Computed values

Measurements on TiC (Fm-3m) find a volume of 10.13 Å³/atom (diffraction). r2SCAN predicts that hexagonal TiC (P6$_{3}$/mmc, no. 194) has a V/N of 10.8 Å³ per atom.
HSE06 predicts that cubic Rh$_{7}$Zn (Fm$\bar{3}$m, no. 225) (remark: without LO-TO splitting) has a highest-frequency Γ mode without LO–TO splitting of 258 cm-1.
SevenNet-0 (machine-learned potential) gives monoclinic MgCuF$_{6}$ (C2/m, no. 12) (remark: doubtful: it relaxed to a cell whose proportions differ from the given one's by over 8%) a G$_{VRH}$ of 9.75 GPa, a VRH-averaged elastic modulus E of 25.71 GPa, an isotropic Poisson ratio (VRH) of 0.318, an isotropic aggregate V$_{P}$ of 3.522 km/s, a transverse wave speed c$_{T}$ in a polycrystalline solid of 1.819 km/s and a Debye temperature Θ$_{D}$ from the average sound velocity of 250.3 K.
r2SCAN gives Rh an electronic DOS in a window of about ±0.2 eV centered on the Fermi energy of 1.258 states/eV per atom and an avg. Fermi velocity v$_{F}$ of 6.345 10⁵ m/s.
PBEsol gives rhombohedral Cs$_{3}$Rb$_{2}$CuBiSb (R3m, no. 160) an electron effective mass of 0.17 m_e.
LDA predicts that tetragonal MnAl$_{2}$ (P4/mmm, no. 123) (remark: doubtful) has a V/N of 14.9 Å³ per atom.
HSE06 gives hexagonal NiAuPd$_{3}$Ga (P$\bar{6}$m2, no. 187) (remark: doubtful: it includes the strain energy of another functional's geometry) a ΔE$_{f}$ of -0.26 eV/atom.
r2SCAN gives CsIrS2 (No. 160) a ΔE$_{f}$ of -0.82 eV/atom.